| Formula | Symmetry | Case | observed | Functional | Remark | Result |
|---|---|---|---|---|---|---|
| BeHgS2 | Pna21, #33 | (100) surface plane, 6.4 Å film | - | HSE06 | - | surface formation energy 0.28 J/m2 |
| Ir2CoPt | R3m, #160 | neutral Co antisite on the Pt site, 36-atom cell | - | r2SCAN | - | mean outward displacement of first-shell atoms from the defect site -0.045 angstrom; greatest distance moved by any host atom 0.080 angstrom |
| Nb | Cccm | (001) surface, 4.8 Å film | Nb (Im-3m): mean surface energy = 2.1 J/m² (high temperature, near melting point) | HSE06 | doubtful: it includes the strain energy of another functional's geometry | surface formation energy 2.24 J/m2 |
| BaAg2Al2 | P4/nmm | - | - | PET-OMat-S (machine-learned potential) | - | lowest optical phonon frequency at Γ (imaginary shown as negative) 44.12 cm^-1 |
| FePt3Ni3 | Cm | - | - | r2SCAN | - | unit-cell parameter a 4.634 angstrom; b 2.679 angstrom; lattice parameter c 14.93 angstrom; density 14.72 g/cm3; nearest-neighbor distance averaged over all atoms 2.525 angstrom; mean nearest-neighbour (NN) distance of iron for a coordination number of 12 2.614 angstrom |
| HfNb2V3N6 | P3m1, #156 | neutral missing Hf atom, 48-atom cell, from the pure elements | - | PBEsol | - | E_form 1.69 eV |
| La2Rh2Zn | C2/c, #15 | (001) surface plane, 11.5 Å film | - | rVV10 | - | work function Φ 3.75 eV |
| Pb3SeSTe | C2/c | - | - | rSCAN | - | calculated band gap 0.59 eV |
| 4Hb-TaS2 | - | Na substitutional on Ta (site 2 of 2), 1 in 12 | - | optB88-vdW | - | substitution energy E_sub 3.33 eV |
| Y3InO | P63/mmc | Se substituting for O, 1 in 6 | - | r2SCAN | - | density of states N(E) averaged over approximately EF ± 0.4 eV 0.812 states/eV per atom |
| Ta4Mo3 | C2/m | - | - | r2SCAN | - | shortest interatomic contact 2.729 angstrom |
| La2Rh3Au | R-3m, #166 | - | - | LDA | - | density of states N(E) averaged over approximately EF ± 0.4 eV 0.698 states/eV per atom |
| La2Ir4AlSn3 | P-4m2, #115 | neutral Al antisite on the Ir site (site 3 of 3), 30-atom cell, from the pure elements | - | r²SCAN+SOC | - | E_form 0.78 eV |
| ZrI3 | P-31m, #162 | neutral missing I atom, 24-atom cell | - | r²SCAN+D3(BJ) | doubtful: a missing or small moment may come from starting with too little spin, or none | calculated energy of the lowest unoccupied state relative to the highest occupied state 0.000 eV |
| Ba3SbO6 | R-3, #148 | Bi substitutional on Sb, 1 in 4 | - | PBEsol | - | density of states N(E) averaged over approximately EF ± 0.4 eV 0.828 states/eV per atom |
| LuPdPb | P-62m, #189 | - | - | HSE06 | - | cell volume per atom 22.0 Å³ per atom |
| GdPdIn | P-62m, #189 | (10-10) surface plane, 19.7 Å film | - | r2SCAN | - | magnetic moment 2.50 μB per atom |
| AgCu3Al2 | P3m1, #156 | (11-20) surface plane, 8.2 Å film | - | HSE06 | - | work function Φ 4.39 eV |
| Mg4CuAu2Ge | C2/m | - | - | PBEsol | - | E_f -0.35 eV per atom |
| Sr5Zn2 | C2/c, #15 | - | - | PBEsol | - | density of states N(E) averaged over approximately EF ± 0.4 eV 1.207 states/eV per atom |
| Hf2ZrNi4Si4 | Immm, #71 | - | - | PBEsol | - | E_f -0.95 eV per atom |
| GdPt2Si2 | P4/nmm, #129 | - | volume = 17.17 Å³/atom (diffraction) | PBEsol | - | cell volume per atom 17.0 Å³ per atom |
| Ti2Ga | Cmcm | (001) surface, 6.8 Å film | - | mBEEF | - | work function Φ 4.31 eV |
| Y8Bi3SbTe4 | R-3m, #166 | Se substitutional on Te (site 1 of 2), 1 in 8 | - | r2SCAN | - | density of states N(E) averaged over approximately EF ± 0.4 eV 0.407 states/eV per atom |
| WMo3Se8 | P-6m2 | P substituting for Se (site 3 of 4), 12.5% P | - | r²SCAN+D3(BJ) | doubtful | total magnetization of the cell 0.205 Bohr magnetons; highest spin magnetic moment among all atomic sites 0.067 Bohr magnetons |
| MgY3N | R-3c | - | - | SevenNet-l3i5 (machine-learned potential) | doubtful | elastic tensor component C44 36.89 GPa; ν (Hill average) 0.296; isotropic aggregate VP 5.286 km/s; transverse acoustic velocity vT in polycrystalline form 2.843 km/s; Debye temperature derived from elastic moduli 331.2 K |
| Ca3MgIn12 | P4/mmm, #123 | neutral missing Ca atom (site 1 of 2), 32-atom cell | - | r2SCAN | - | mean outward displacement of first-shell atoms from the defect site -0.108 angstrom; greatest distance moved by any host atom 0.164 angstrom |
| CoAl2 | P4/mmm, #123 | Cd substitutional on Al, 1 in 16 | - | rev-vdW-DF2 | doubtful: it includes the strain energy of another functional's geometry | substitution energy E_sub 1.09 eV |
| Nb3Fe7CoAl | P3m1, #156 | neutral missing Nb atom (next to 3 Al, 3 Co, 9 Fe and 1 Nb), 36-atom cell | - | r²SCAN+rVV10 | not the ground state | density of states N(E) averaged over approximately EF ± 0.4 eV 0.820 states/eV per atom; electron spin polarization in an energy window around EF 8.50 %; total magnetization of the cell 48.93 Bohr magnetons; highest spin magnetic moment among all atomic sites 2.680 Bohr magnetons |
| GeSi13 | Cm | - | - | PET-OMat-S (machine-learned potential) | - | E_f 0.00 eV per atom |
| Cd3HgS2Te2 | P3m1, #156 | - | - | r2SCAN | - | cell volume per atom 30.2 Å³ per atom |
| IrRh2Zn | I4/mmm, #139 | (100) surface plane, 5.7 Å film | - | LDA | - | calculated band gap 0.00 eV |